First-principles data

Q: What does HSEsol give for rock-salt KF?
A: The calculated least direct gap is 8.27 eV.
In the lab, it shows a band gap of 10.8 eV.

Q: What does HSE06+D3 give for tetragonal TlInSe2 (I4/mcm)?
A: The calculated least direct gap is 0.93 eV.
When it is measured, the smallest direct gap is 1.36 eV (TlSe type, single crystal, forbidden direct transition, extrapolated to zero pressure, optical absorption).

Task: estimate the HSE06+D3 result for BiCu3S3 (P212121).
Answer: calculated least direct gap 1.83 eV
When BiCu3S3 (P212121) is measured, the smallest direct gap is 1.18 eV (film, 80 K, optical absorption onset).

Q: What does HSEsol give for Co4Nb2O9 (P-3c1)?
A: The calculated least direct gap is 3.16 eV.

Task: estimate the QSGW result for CsSbSe₂ (P2₁/c) (after r2SCAN+rVV10 structural relaxation).
Answer: calculated least direct gap 3.00 eV

Q: What does HSE06 with spin-orbit coupling give for bowieite (Rh₂S₃) (with r2SCAN cell and atomic positions)?
A: The calculated least direct gap is 1.14 eV.
When it is measured, the band gap is 0.8 eV (300 K, thermal activation).

Q: What does HSE06 give for RbInS₂ (C2/c)?
A: The calculated least direct gap is 3.23 eV.

Task: estimate the rev-vdW-DF2 result for CdCr₂Se₄ spinel.
Answer: calculated least direct gap 0.37 eV
Experimentally, it has an optical gap of 1.35 eV (spinel, 190 K, optical absorption edge).

Q: What does HLE17 give for Zn₂PN₃ (Cmc2₁) (with r2SCAN cell and atomic positions)?
A: The calculated least direct gap is 4.06 eV.

Q: What does an optimally tuned hybrid with spin-orbit coupling give for monoclinic LaVO₄ (with r2SCAN cell and atomic positions)?
A: The calculated least direct gap is 5.81 eV.

Task: estimate the r2SCAN0 result for monoclinic MoO₂.
Answer: calculated least direct gap 1.76 eV

Q: What does r2SCAN+rVV10 give for K2ReH9 (P-62m)?
A: The calculated least direct gap is 5.65 eV.

Task: estimate the LC-ωPBE result for corundum-type Mg₄Ta₂O₉ (P3̄c1) (with r2SCAN cell and atomic positions).
Answer: calculated least direct gap 11.60 eV

Q: What does QSGW with the vertex give for alpha-Bi₂O₃ (with r2SCAN cell and atomic positions)?
A: The calculated least direct gap is 4.28 eV.
Measurements on Bi2O3 (β, tetragonal, P-421c) find a band gap of 2.58 eV.

Task: estimate the HSEsol result for dolerophanite (Cu₂O(SO₄)).
Answer: calculated least direct gap 3.38 eV

Q: What does an optimally tuned hybrid with spin-orbit coupling give for CsBa₂SnS₄Cl (P2₁/c) (after r2SCAN+rVV10 structural relaxation)?
A: The calculated least direct gap is 4.64 eV.

Task: estimate the G₀W₀@PBE result for CsBi₃Se₅ (Pnma) (after r2SCAN+rVV10 structural relaxation).
Answer: calculated least direct gap 1.68 eV

Q: What does G₀W₀@r2SCAN, plus r2SCAN's shift by spin-orbit coupling give for SrTa2O6 (Pnma) (on the r2SCAN structure)?
A: The calculated least direct gap is 5.27 eV.
Experiment gives it a band gap of 4.4 eV (orthorhombic).

Task: estimate the r2SCAN0 result for TbScO₃ (Pnma) (remark: 4f levels left out).
Answer: calculated least direct gap 7.55 eV
When TbScO3 (Pnma) is measured, the optical gap is 5.61 eV (extrapolated as a direct edge, at an unstated temperature, by spectroscopic ellipsometry, on a film).

Q: What does r2SCAN give for ZnSO4·7H2O (P212121)?
A: The calculated least direct gap is 5.56 eV.

Q: What does HSE06 give for Ni₃TeO₆ (R3)?
A: The calculated least direct gap is 3.60 eV.
Experiment gives it an optical gap of 2.6 eV (roughly, the onset of strong interband transitions, at 4.2 and 300 K, from optical transmittance, on a single crystal).

Q: What does MS2 give for Ba₃ThSe₇ (Imm2)?
A: The calculated least direct gap is 1.31 eV.

Q: What does G₀W₀@PBE give for zinc-blende AlAs (with r2SCAN cell and atomic positions)?
A: The calculated least direct gap is 2.91 eV.
In experiments on it, the smallest direct gap is 2.9 eV (300 K).

Q: What does revPBE give for perovskite KMgF₃ (Pm3̄m)?
A: The calculated least direct gap is 7.19 eV.

Q: What does r2SCAN+D4 give for B1 LuN?
A: The calculated least direct gap is 0.86 eV.
Experimentally, it has a smallest direct gap of 1.55 eV (optical absorption edge).

Q: What does evGW0 give for Sr₂Bi₂O₅ (Pnma) (with r2SCAN cell and atomic positions)?
A: The calculated least direct gap is 4.21 eV.

Task: estimate the HSEsol result for LiCaAlF₆ (P3̄1c).
Answer: calculated least direct gap 10.25 eV
Experimentally, it has a band gap of 12.65 eV (single crystal, synchrotron VUV reflection and luminescence excitation spectra).

Q: What does HSE06+D3 give for otavite (CdCO₃) (R3̄c)?
A: The calculated least direct gap is 5.69 eV.

Q: What does LAK give for α-AlO(OH)?
A: The calculated least direct gap is 6.48 eV.

Q: What does SCAN give for akimotoite (MgSiO3) (R-3)?
A: The calculated least direct gap is 7.22 eV.
Experimentally, MgSiO3 (enstatite, Pbca) has a band gap of 8.8 eV (300 K, normal-incidence specular reflectance).

Q: What does HSE06+D3 give for Ba₂SmInTe₅ (Cmc2₁) (remark: 4f levels left out)?
A: The calculated least direct gap is 1.34 eV.

Task: estimate the LC-ωPBE result for foordite SnNb₂O₆ (with r2SCAN cell and atomic positions).
Answer: calculated least direct gap 7.44 eV